HSE run on BaVRuO6 (P312), (11-20) surface, 10.2 Å film (remark: not the ground state) finished: computed bandgap = 2.10 eV
MACE-MPA-0 (machine-learned potential) run on HfGeO4 (P21212) finished: cell volume per atom = 10.9 Å^3/atom; vs experiment: HfGeO4 (I41/a): volume = 10.34 Å³/atom (diffraction)